Calculations on Sr₃WO₆ (tristrontium tungstate) in Fm3̄m, no. 225 (on the lattice of Ba3WO6) with r2SCAN yield a mean distance to the nearest neighbour of 2.243 Å and a mean distance from the Sr site to its first shell of neighbours of 3.010 Å.
Calculations on ReF6 in P-31m with rev-vdW-DF2 yield a volume of 14 Å³/atom.
With r2SCAN, we obtain for Al₂PtPdLu₄ in Pmm2, no. 25 a density of states within about 0.2 eV of the Fermi level of 0.783 states/eV per atom.
With MACE-MPA-0 (machine-learned potential), we obtain for Ir₄ScMg in F4̄3m, no. 216 a formation energy of -0.5 eV/atom.
With r2SCAN+D3(BJ), we obtain for C₄₈H₂₆N₂₀ in P1̄, no. 2 (at 4.5 GPa) (remark: doubtful: the gap is so narrow that the bands may be crossed or inverted) a calculated smallest direct gap of 0.171 eV.
Calculations on PbHg₂SiP₄ in I4̄, no. 82 with HSE06 yield a calculated band gap of 0.6 eV.
With LDA, we obtain for Co2Ir3Al4 in Pmmm (spins up-up-down) (remark: doubtful) an energy relative to the parallel start of 39.57 meV per Co atom.
Calculations on Ga₂AlAs₂Bi in P3m1, no. 156 with GAM yield a calculated band gap of 0.0 eV.
Calculations on MnSeO₄ (manganese selenate) in Cmcm, no. 63 (-1.5% biaxial strain in the (001) plane) with HSE06 yield a calculated band gap of 2.8 eV.
Calculations on CuRu in Pm3̄m, no. 221 with HSE06 yield a density of states within about 0.2 eV of the Fermi level of 0.785 states/eV per atom and a mean Fermi velocity of 5.675 10⁵ m/s.
With r2SCAN+rVV10, we obtain for Pb₃SnIn₂Fe₆ in Imm2, no. 44 (at 9 GPa) (remark: not the ground state) a calculated band gap of 0.0 eV.
With r2SCAN+D3(BJ), we obtain for C₃₀H₁₆N₉ in P1̄, no. 2 (at 1 GPa) a magnetic moment of 0.0 μB/atom.
With rVV10, we obtain for CdSbI in P21/m a lowest optical phonon at the zone centre (negative if imaginary) of 10.71 cm⁻¹.
With optB86b-vdW+SOC, we obtain for Co₂Si (dicobalt silicide) in P6̄2m, no. 189 a magnetic moment of 0.5 μB/atom.
Calculations on C₃₀H₁₂O₄ in P1̄, no. 2 (at 4 GPa) with r2SCAN+D3(BJ) yield a calculated smallest direct gap of 1.370 eV. As measured, C30H12O4 (P-1) has an optical gap of 2.2 eV (film, UV-vis absorption onset).
With HSE06, we obtain for HgZnCuBSe₄ in I4̄, no. 82 (+1% uniaxial strain along [100]) a lattice constant c of 10.51 Å, a density of 6.442 g/cm³, a mean distance to the nearest neighbour of 2.245 Å, a shortest distance from Se to its first shell of neighbours of 2.074 Å and a longest distance from Se to its first shell of neighbours of 2.074 Å.
Calculations on HfSnS4 in C2/m with r2SCAN+D3(BJ) yield a formation energy of -1.2 eV/atom.
With PET-OMat-S (machine-learned potential), we obtain for Cr₂KF₇ in Cmmm, no. 65 (remark: not the ground state) a volume of 14 Å³/atom.
With BEEF-vdW, we obtain for C4H12Br6O4Ta2 in P-1 (-1.5% biaxial strain in the (001) plane) a calculated band gap of 2.6 eV.
With PET-MAD-S 1.6 (machine-learned potential), we obtain for GaHgCuIr in I4̄m2, no. 119 (remark: doubtful: it relaxed to a cell whose proportions differ from the given one's by over 8%) a shear modulus (Hill average) of 16.88 GPa, a Young's modulus (Hill average) of 48.90 GPa, an elastic constant C11 of 160.4 GPa, an elastic constant C12 of 146.3 GPa, an elastic constant C13 of 156.0 GPa and an elastic constant C33 of 215.5 GPa.
With r2SCAN, we obtain for Bi₄Cu₂Ag in R3̄m, no. 166 (at 3 GPa) a lattice constant a of 4.500 Å, a lattice constant c of 28.32 Å, a density of 10.74 g/cm³, a mean distance to the nearest neighbour of 2.773 Å, a shortest distance from Bi to its first shell of neighbours of 2.792 Å and a longest distance from Bi to its first shell of neighbours of 3.448 Å.
With r2SCAN, we obtain for SrHg5P4 in P-3m1 a formation energy of 0.0 eV/atom.
With WC, we obtain for MgCa₄Sr in P4/mmm, no. 123 a density of states within about 0.2 eV of the Fermi level of 1.102 states/eV per atom, a shear modulus (Hill average) of 6.84 GPa, a Young's modulus (Hill average) of 18.63 GPa, an elastic constant C11 of 30.54 GPa, an elastic constant C12 of 14.96 GPa and an elastic constant C13 of 21.76 GPa.
Calculations on Ga₃Al₂P₄Bi in R3m, no. 160 with GFN1-xTB (tight binding) yield a volume of 25 Å³/atom.
Calculations on ordered Hg₀.₅Mg₀.₅S₀.₂₅Se₀.₇₅ in P3m1, no. 156 with PBEsol (remark: doubtful: the gap is so narrow that the bands may be inverted) yield a hole mass (harmonic mean over directions) of 0.140 m_e.
With PBEsol, we obtain for Cu₂Pd₈Fe in C2/m, no. 12 (+1% biaxial strain in the (001) plane) a volume of 14 Å³/atom.
Calculations on ZnHg₂SnTe₄ in R3m, no. 160 with HSE06 yield a density of states within about 0.2 eV of the Fermi level of 0.175 states/eV per atom.
Calculations on CoLaGe in P4/nmm, no. 129 (on the lattice of LaCoSi) with LDA yield a density of states within about 0.2 eV of the Fermi level of 0.751 states/eV per atom and a largest spin moment on one atom of 0.000 μB.
With r2SCAN, we obtain for NiPdCo₂Ru₄ in Amm2, no. 38 a longitudinal speed of sound in a polycrystal of 5.978 km/s, a transverse speed of sound in a polycrystal of 3.177 km/s and an elastic Debye temperature of 452.2 K.
Calculations on B₇N₄P₃ in I4̄m2, no. 119 (+1% uniaxial strain along [100]) with GFN1-xTB (tight binding) yield a volume of 8 Å³/atom.
Calculations on Pd4Cu3Pb in I4/mmm with r2SCAN yield a volume of 15 Å³/atom.
With PBEsol, we obtain for WO₃ (tungsten trioxide) in P6₃22, no. 182 an extinction coefficient at 589 nm of 0.872 and a refractive index at 193 nm of 0.918. Experimentally, WO3 (P21/c) has a refractive index of 2.5 (single crystal, 298 K, mean of principal indices, modified Chaulnes method).